compound	symmetry	case	lab value	theory	volume [Å³ per atom]
Ca2ZnN	Cmcm	-	-	r2SCAN+rVV10	20
H4NaTh	P4/mmm	-	-	DFT (r2SCAN)	13
KCuZrTe3	Cmcm	-	-	HSE06+D3	27
Ba2IIrNi	P-6m2	-	-	r2SCAN+rVV10	30
HgO2Sr	R-3m	-	HgO2Sr (P3221): volume = 20.14 Å³/atom (diffraction)	DFT (r2SCAN)	20
K6Li8Sb3	P-3m1	-	-	DFT (r2SCAN)	37
As2SrZn2	I4/mmm	no spin	-	DFT (r2SCAN)	22
Li2SrTl	Fm-3m	-	-	DFT (r2SCAN)	25
Cl3Lu	R-3	-	-	HSE06+D3	28
CdIn2Pt3	P6/mmm	-	-	DFT (r2SCAN)	20
AgCl6ScTl2	C2/m	-	-	r2SCAN+rVV10	26
Li5ON	R3m	-	-	HSE06+D3	9
ThSi2-type BaGe2	-	-	volume = 27.93 Å³/atom (diffraction)	r2SCAN+rVV10	28
CaPtSi3	Cmm2	-	-	DFT (r2SCAN)	19
Ge2P2S6	R-3	-	-	r2SCAN+rVV10	23
CuITeZn	R3m	-	-	DFT (PBE)	29
GeLi2Zn	P6_3/mmc	-	GeLi2Zn (F-43m): volume = 14.28 Å³/atom (diffraction)	DFT (r2SCAN)	16
AgPt5Si	P4/mmm	-	-	DFT (r2SCAN)	16
Li2Hg2GeSe5	C2	-	-	DFT (r2SCAN)	26
Au3CsK3	P6_3/m	-	-	DFT (r2SCAN)	40
Cl6Li2Tc	P-31m	-	-	r2SCANh	20
BaPb3Sn2	P-3m1	-	-	DFT (r2SCAN)	32
Pa3Sb4	I-43d	-	-	DFT (PBEsol)	26
K2ZrSe3	C2/m	-	-	DFT (r2SCAN)	35
Cd2Mg6Pd	P-62m	-	-	DFT (r2SCAN)	20
BrF7La2	Cm	-	-	r2SCAN+rVV10	15
AlIrLiZn	F-43m	-	-	DFT (PBEsol)	13
CrCsH3	I4/mcm	-	-	r2SCAN+rVV10	16
CdNTi3	Pm-3m	-	-	DFT (r2SCAN)	14
F2Mg	I4_1/amd	-	F2Mg (P42/mnm): volume = 10.88 Å³/atom (diffraction)	DFT (r2SCAN)	12
FH2HgN	Pmma	-	-	HSE06+D3	11
PS4Sc	P-1	-	-	r2SCAN+rVV10	22